Calculated properties

r²SCAN predicts that Pd3InSn2 (P-6m2) has a mean atomic volume of 20.5 Å³ per atom. PET-OMat-S (machine-learned potential) gives AlInB8P6Sb4 (Pm) (uniaxial [010] strain of -1%) a mean atomic volume of 16.4 Å³ per atom. SevenNet-l3i5 (machine-learned potential) gives Mo2Cr2C3 (C2/m) (uniaxial [010] strain of +0.75%) a mean atomic volume of 10.9 Å³ per atom. PET-MAD-S 1.6 (machine-learned potential) gives VWGe4 (C2/m) (-2.4% biaxial strain parallel to (100)) a mean atomic volume of 14.2 Å³ per atom. EAM (force field) predicts that MoAu3 (I4/mmm) (remark: doubtful: it relaxed to a cell whose proportions differ from the given one's by over 8%) has a mean atomic volume of 17.2 Å³ per atom. r2SCAN+D3(BJ) predicts that Zr3S2Se2Te2 (P-3m1) (-1% biaxial strain parallel to (0001)) has a mean atomic volume of 25.9 Å³ per atom. As measured, VPO5 (Pnma) has a volume of 11.87 Å³/atom (diffraction). PET-OMAD-S (machine-learned potential) gives VPO5 (P4/nmm) (initial symmetry P4/nmm) a mean atomic volume of 11.9 Å³ per atom. revTPSS gives Rb2SnCl4I2 (I4/mmm) a mean atomic volume of 36.1 Å³ per atom. In the lab, Ti2S (Pnnm) shows a volume of 14.72 Å³/atom (diffraction). r²SCAN predicts that Ti2S (P63/mmc) has a mean atomic volume of 16.1 Å³ per atom. HSE predicts that PbB2ZrO6 (R-3) (pressure: 4 GPa) has a mean atomic volume of 12.0 Å³ per atom. r²SCAN predicts that ScRuC2 (P4/nmm) has a mean atomic volume of 11.7 Å³ per atom. Experimentally, unstrained La2CuO4 (Cmce) has a volume of 13.63 Å³/atom (diffraction). GGA-PBEsol gives La2CuO4 (Cmce) (+1.5% biaxial strain parallel to (001)) a mean atomic volume of 13.5 Å³ per atom. r²SCAN gives V2NiRh (Cmcm) (uniaxial [100] strain of +1%) a mean atomic volume of 12.7 Å³ per atom. DFT-LDA predicts that Cr2Ir2Co2GaSi (P-4m2) has a mean atomic volume of 12.1 Å³ per atom. r²SCAN gives PbMgZnSe3 (P3m1) a mean atomic volume of 28.6 Å³ per atom. When unstrained MnAlGe (P4/nmm) is measured, the volume is 15.15 Å³/atom (diffraction). GGA-PBEsol gives Cu2Sb-type MnAlGe (P4/nmm) (-1% uniaxial strain along [100]) a mean atomic volume of 14.3 Å³ per atom.